BiNb2O6 (C2/m) by DFT (r2SCAN) → K_0 126 GPa
Be2ZnZr2 (001) (P4/mbm), slab: large by the study of adsorption in BEEF-vdW (on RPBE's structures) → standard deviation of the hydrogen adsorption energy over the BEEF-vdW ensemble 0.08 eV
GeO5SnSr (C2/c) by DFT (r2SCAN) → calculated band gap 3.28 eV
Bi2Mo3O12 (P21/c), Ca on Bi's site by r2SCAN, against HSE06's band edges → acceptor ionisation energy (E_A − E_V) 0.48 eV
Ca2CdN2 (I4/mmm) by optB86b-vdW → magnetic moment 0.00 μ_B/atom
monoclinic AlNbO4 (C2/m), element: Li by the filling of voids (r2SCAN) → lithium atoms accommodated per host formula unit 1
K4SiSe4 (P42/nmc) by r2SCAN+rVV10 → modulus of rigidity (G) 9 GPa, modulus of elasticity in tension 25 GPa
calcium gallogermanate (C2) by an optimally tuned hybrid (PBE-based) → tuned amount of Fock exchange in the short range 27.1 %, second central moment of the Wannier function used in the tuning procedure 0.96 Å²
BiBr3Sr3 (I4132) by r2SCAN+rVV10 → modulus of rigidity (G) 11 GPa, modulus of elasticity in tension 28 GPa
Cd4BeS5 (I-4) by r2SCAN+rVV10 → formation energy from the elements -0.85 eV per atom
Hf3O32Sr24W (P4/mmm) by DFT (r2SCAN) (remark: the magnetic order is undecided) → magnetic moment 0.03 μ_B/atom
diaspore (aluminum oxyhydroxide) (Pnma), (100) face by r2SCAN+rVV10 → semilocal EA 0.35 eV, ionisation potential from a semi-local functional 6.98 eV
α-ZnP2 (P43212), element: Zn by r2SCAN, initial state alone → site-averaged Zn 2p3/2 BE (initial-state approximation) 1020.60 eV, span of 2p3/2 core-level energies over all zinc sites without final-state effects 0.00 eV
Mn3Co4Ge (Im-3m) by RPBE (remark: on (110)) → PZC (RPBE) -0.35 V, electrochemical double layer capacitance per unit area at the RPBE level 20.1 μF/cm²
SnAs2 (Pa-3) by r2SCAN+rVV10 → r2SCAN full-QHA average linear CTE at 300 K 13.0 10⁻⁶/K, r²SCAN fraction of the positive part of CTE(300 K) compensated by modes with γ_i < 0 0.00 %
AgIn3As2S2 (P-4m2), neutral Ag vacancy by r2SCAN+rVV10 → total magnetic moment difference (cell with one vacancy minus perfect cell) 0.00 Bohr magnetons
rock-salt TaC (Fm-3m), (100) surface, slab: large by BEEF-vdW, on RPBE's structures → E_ads(H) from BEEF-vdW 0.11 eV
BrMn2O6Sb3 (010) (P2/c) by the study of adsorption in HSE06+D4 (starting from r2SCAN's structures) → ΔE_ads(CO) at the HSE06-D4 level -0.07 eV
O2ScSn (R-3m) by r2SCAN+rVV10 → modulus of rigidity (G) 58 GPa, modulus of elasticity in tension 151 GPa
Cu24Al7Bi (Imm2) by DFT (r2SCAN) → K_0 142 GPa
Cu3Au-type InPt3 by r2SCAN+rVV10 → formation energy from the elements -0.44 eV per atom
NiGe64 (R-3m) by DFT (r2SCAN) → average volume per atom 22.6 Å³ per atom
ZrCuSiAs-type LaZnAsO (P4/nmm) by hybrid DFT (HSE06) → calculated minimum vertical gap between the valence and conduction bands 1.29 eV [measured: band gap 1.5 eV (tetragonal ZrCuSiAs-type, quoted from earlier work)]
Ca12Fe4Al4Zr7GeSi4O48 (P1) by r2SCAN+U → K_0 134 GPa
Cu2H6Na3 (I4/mmm) by r2SCAN, for its lowest face → surface energy γ 0.21 J m-2, work function 2.43 eV
RbCuTe2 (P4/nmm) by r2SCAN+rVV10 → average volume per atom 30.7 Å³ per atom
CuSb3Zr2 (P-4m2) by RPA on RPBE's orbitals, for r2SCAN+rVV10's lowest face → RPA surface energy 0.90 J m-2
KPbVO4 (Pnma), (001) surface by DFT (PBEsol) → surface energy γ 0.30 J m-2
AgHg2InS4 (Cm) by DFT (r2SCAN) → modulus of rigidity (G) 14 GPa, modulus of elasticity in tension 39 GPa
BCuSSe (I212121) by hybrid DFT (HSE06) → calculated minimum vertical gap between the valence and conduction bands 2.56 eV, volumetric mass density 4.96 g/cm³
ordered CuGa0.5Al0.5Se2 (I-4) by TASK → calculated difference between the minimum direct gap and the fundamental gap with the TASK functional 0.00 eV
BHf2Sn (P63/mmc) by DFT (r2SCAN) → formation energy from the elements -0.64 eV per atom